DFT results

## Cu₂CdGeS₃Te (Cm, monoclinic), Mn_Cu, 1 in 8
r2SCAN results
cell length a: 8.052 Å
b-axis length: 8.057 Å
c: 6.733 Å
average bond length at the dopant site (4 nearest neighbors): 2.476 Å
relative change in volume per atom: 2.035 %

## K2CdAsH (P21/m), Ga substituting for Cd, 1 in 8
r2SCAN results
cell length a: 7.299 Å
b-axis length: 4.571 Å
c: 8.028 Å
mean shortest interatomic distance from the doping site: 1.741 Å
relative change in volume per atom: 0.317 %

## Ca5As4P4 (C2/m), S substituting for As, 1 in 8
r2SCAN results
cell length a: 7.007 Å
b-axis length: 12.29 Å
c: 7.564 Å
mean shortest interatomic distance from the doping site: 2.751 Å
relative change in volume per atom: -0.294 %

## Mg₁₃Co (C2/m, monoclinic)
r2SCAN results
cell length a: 12.34 Å
b-axis length: 8.711 Å
c: 5.614 Å

## Nb₄InC₂Se (P6̄m2, hexagonal), N_C, 12.5% N
r2SCAN results
cell length a: 3.276 Å
c: 13.15 Å
average bond length at the dopant site (6 nearest neighbors): 2.195 Å
relative change in volume per atom: -0.131 %

## Ga₃NAs₂ (C222₁, orthorhombic)
r2SCAN results
cell length a: 5.306 Å
b-axis length: 15.56 Å
c: 5.275 Å

## Y4Ir4Ga (C2/m)
r2SCAN results
cell length a: 10.40 Å
b-axis length: 4.085 Å
c: 9.492 Å

## AgCu4 (I4/mmm)
r2SCAN results
cell length a: 2.678 Å
c: 17.64 Å
crystallographic density Dx: 9.503 g/cc
average distance from each atom to its closest neighbor: 2.531 Å
separation of the closest pair of atoms: 2.493 Å

## LaCu₂Zn₂ (I4/mmm, tetragonal), Co_Cu, 1 in 10
r2SCAN results
cell length a: 4.108 Å
c: 10.63 Å
average bond length at the dopant site (5 nearest neighbors): 2.481 Å
relative change in volume per atom: -0.905 %

## Ni3Sn-type Ti₃In, Pb_Ti, 1 in 18
r2SCAN results
cell length a: 5.962 Å
c: 4.805 Å
average bond length at the dopant site (12 nearest neighbors): 3.008 Å
relative change in volume per atom: 1.927 %

## HfZrIr4Zn2 (P4/mmm), Ta substituting for Zr, 1 in 4
r2SCAN results
cell length a: 4.447 Å
c: 6.245 Å
average bond length at the dopant site (8 nearest neighbors): 2.670 Å
relative change in volume per atom: -0.545 %

## sodium hexachloromolybdate(III) (P3̄1c, trigonal)
r2SCAN results
cell length a: 6.848 Å
c: 12.28 Å
measured: a = 6.871, c = 12.253 Å (293 K, diffraction)